Formula & Symmetry & Case & experiment & Theory & Remark & Result \\
\hline
ZnSe & Fm-3m & at 4 GPa & ZnSe (F-43m) at ambient pressure: volume 22.76 Å³/atom (diffraction) & PBEsol & - & volume 18 Å³ per atom \\
ZnHgSSe & R3m & - & - & HSE06@PBE & - & calculated smallest direct gap 1.207 eV \\
Rh3PtCu3 & R3m & - & - & MS1 & - & density of states within about 0.2 eV of the Fermi level 1.232 states/eV per atom \\
ZnCd₃S₄ & R-3m & - & - & r2SCAN+SOC & doubtful: it includes the strain energy of another functional's geometry & formation energy -0.7 eV per atom \\
Ti₃Hf₃CN₂ & P31m & - & - & r2SCAN & - & density 9.301 g/cm³; mean distance to the nearest neighbour 2.162 Å; lattice constant a 5.440 Å; lattice constant c 5.010 Å; mean distance from the Hf site to its 3 nearest neighbours 2.240 Å \\
IrRhSrGe₂ & I-4m2 & ε_biax = +1% in the (110) plane & - & r2SCAN & - & density of states within about 0.2 eV of the Fermi level 0.245 states/eV per atom; energy relative to the unstrained cell 2.147 meV/atom; mean in-plane stress, positive in tension 1.929 GPa \\
AgCs₅As₂ & R-3m & - & - & WC & - & hole mass (harmonic mean over directions) 0.699 m_e; shear modulus (Hill average) 6.63 GPa; Young's modulus (Hill average) 17.70 GPa; elastic constant C11 32.19 GPa; elastic constant C12 16.18 GPa \\
MoCa₂O₅ & I4mm & - & - & DD-r2SCANH & - & calculated band gap 6.5 eV \\